Simulation summary

Formula  Symmetry  System  Theory  Remark  Result  experiment
Au6Al  R-3  -  GGA-PBEsol  doubtful  n(589 nm) 1.036  -
Fe2AlB2 MAB phase  -  -  r²SCAN  -  magnetic moment 0.60 μ_B/atom  saturation moment per atom = 0.5 μB (orthorhombic AlFe2B2 type, powder, SQUID magnetometry)
cubic Ru3Ge  Fm-3m  in the Fe3Ge lattice  GGA-PBEsol  -  DOS within ~0.2 eV of E_F 1.343 states/eV per atom; mean Fermi velocity ⟨v_F⟩ 2.452 10⁵ m/s; largest atomic spin magnetic moment 0.000 μB  -
triclinic Nb3VAu2  P1  -  GGA-PBEsol  -  lattice parameter a 2.747 Å; unit cell dimension b 5.459 Å; cell parameter along the c axis 6.937 Å; D_calc 12.15 g/cm3; mean distance to the closest neighbouring atom 2.713 Å  -
monoclinic ZrSe3  P21/m  (001) in-plane biaxial strain of +3%  rev-vdW-DF2  -  calculated lowest direct bandgap 0.761 eV  -
C4H5BrN2O  P-1  -  r2SCAN+D3(BJ)  doubtful: two programs disagree under rVV10  cell parameter along the c axis 7.295 Å  -
NbV5  P-3m1  -  MACE-MPA-0 (machine-learned potential)  -  second-order elastic constant C44 54.31 GPa; ν_VRH 0.437; speed of sound (longitudinal, polycrystalline) 5.484 km s⁻¹; S-wave velocity of the polycrystalline material 1.839 km s⁻¹; Debye temperature Θ_D from the average sound velocity 257.4 K  -
monoclinic Mg2Sn3ZnO6  Pm  -  r²SCAN  doubtful: it includes the strain energy of another functional's geometry  formation enthalpy -1.81 eV atom⁻¹  -